DFT results

Compound & Symmetry & Case & Functional & Remark & Result & experimental value \\
\hline
CuGaO2 & Pna21, no. 33 & - & DFT (PBEsol) & - & calculated electronic band gap 0.2 eV & optical gap = 1.47 eV (at an unstated temperature, by diffuse reflectance, on a powder) \\
orthorhombic perovskite MgGeO3 & - & +3% strain along [001], no Poisson relaxation & HSE06@PBE & - & calculated direct gap E_g,dir 4.299 eV & unstrained MgGeO3 (Pbca): optical gap = 5.68 eV (polycrystal, 295 K, diffuse reflectance) \\
Fe2Mn2O7 & Fdd2, no. 43 & - & DFT (r2SCAN) & - & calculated k-mesh bandgap (can be wider than the actual bandgap, values under 0.1 eV given as 0) 0.98 eV & - \\
T1-phase NaNbO3 & Cmcm, no. 63 & biaxial ε_∥ = -1.5%, (001) plane & MS2 & - & calculated direct gap E_g,dir 2.016 eV & unstrained NaNbO3 (Pbcm): smallest direct gap = 4.45 eV (295 K, spectroscopic ellipsometry) \\
ordered CuAl0.5Ga0.5O2 & P-3m1, no. 164 & - & BLYP & - & calculated electronic band gap 1.1 eV & CuAl0.5Ga0.5O2 (alloy, R-3m): band gap = 2.84 eV (optical absorption) \\
WTaSe2Te2 & P3m1, no. 156 & - & PBE+D3(BJ) & - & volume per atom 23 Å3/atom & - \\
LiInO2 & P-6m2 & at 4 GPa, started as P3m1 & DFT (PBE) & - & calculated direct gap E_g,dir 1.002 eV & - \\
TiGe2TaO6 & P4/mmm, no. 123 & - & DFT (PBEsol) & - & ρ_calc 6.434 g/cc; mean NN distance 2.055 Å; lattice constant a 3.943 Å; unit-cell parameter c 7.802 Å; average distance from the Ti site to its 6 nearest neighbors 1.950 Å & - \\
rock-salt SnSe & Fm-3m & - & DFT (r2SCAN) & - & bulk modulus K 53 GPa & SnSe (alpha-SnSe, GeS type, orthorhombic Pnma): bulk modulus = 31.1 GPa (synchrotron powder XRD in DAC) \\
PtSi & Fm-3m, no. 225 & - & MS2 & - & DOS within ~0.2 eV of E_F 0.424 states/eV per atom; mean Fermi speed 9.455 10⁵ m/s & - \\
ordered Hf0.5Zr0.5O2 & P4/mmm, no. 123 & - & SevenNet-l3i5 (machine-learned potential) & - & formation energy per atom -3.4 eV/atom & - \\
AgIn & P-6m2, no. 187 & - & DFT (PBE) & - & DOS within ~0.2 eV of E_F 0.310 states/eV per atom; mean Fermi speed 11.09 10⁵ m/s & - \\
ordered NbAs0.5P0.5 & P-6m2, no. 187 & - & DFT (r2SCAN) & - & volume per atom 17 Å3/atom & - \\
ordered GeS0.5Se0.5 & P4/mmm, no. 123 & - & DFT (PBE) & without LO-TO splitting & highest Γ-point phonon frequency 122 1/cm & - \\
ordered Ga0.5Al0.125In0.375Sb & R3m, no. 160 & - & MACE-MPA-0 (machine-learned potential) & - & single-crystal elastic constant C44 18.92 GPa; Voigt-Reuss-Hill Poisson ratio ν_VRH 0.295; theoretical Vickers hardness (H_v, empirical model) 3.296 GPa; longitudinal sound speed in the polycrystalline material 3.782 km s⁻¹; v_t (polycrystal) 2.041 km s⁻¹; Debye temperature from elastic constants 213.2 K & - \\
MoSTe & R3m, no. 160 & - & DFT (LDA) & - & volume per atom 20 Å3/atom & - \\
RuCo3NiSi10 & Cm & -2% uniaxial strain along [010] & DFT (r2SCAN) & - & lattice constant a 12.67 Å; lattice parameter b 3.692 Å; unit-cell parameter c 9.406 Å; ρ_calc 5.273 g/cc; mean NN distance 2.300 Å; shortest center-to-vertex distance in the Ru coordination polyhedron 2.411 Å & - \\
WSSe & - & nanosheet, -0.75% equibiaxial in-plane strain & DFT (PBEsol) & doubtful & E_vac − E_CBM 4.0 eV & - \\
ordered Ba0.5Sr0.5Si2 & P2/m, no. 10 & - & DFT (PBEsol) & - & formation energy per atom -0.4 eV/atom & - \\
Ta2AlCN2 & Pm, no. 6 & - & DFT (r2SCAN) & - & ρ_calc 10.61 g/cc; mean NN distance 2.072 Å; lattice constant a 5.013 Å; lattice parameter b 2.875 Å; unit-cell parameter c 5.206 Å; cell angle beta (conventional cell) 116.6 degrees & - \\
ZrSn2SiO8 & Cmm2, no. 35 & - & DFT (PBEsol) & - & calculated electronic band gap 2.0 eV & - \\
GaSbTe3 & Immm, no. 71 & - & DFT (PBE) & - & calculated electronic band gap 0.0 eV & - \\
Nb2TiRe & P2/m & +2.4% biaxial strain in the (001) plane & DFT (PBEsol) & - & lattice constant a 2.874 Å; lattice parameter b 4.624 Å; unit-cell parameter c 5.116 Å; ρ_calc 10.49 g/cc; mean NN distance 2.653 Å; shortest center-to-vertex distance in the Ti coordination polyhedron 2.654 Å & - \\
LaInGa & P-6m2, no. 187 & biaxial ε_∥ = +1.5%, (10-10) plane & DFT (PBEsol) & - & DOS within ~0.2 eV of E_F 0.551 states/eV per atom; mean Fermi speed 4.975 10⁵ m/s; E(ε) − E(0) 4.150 meV per atom; mean biaxial stress (tension positive) 1.800 GPa & - \\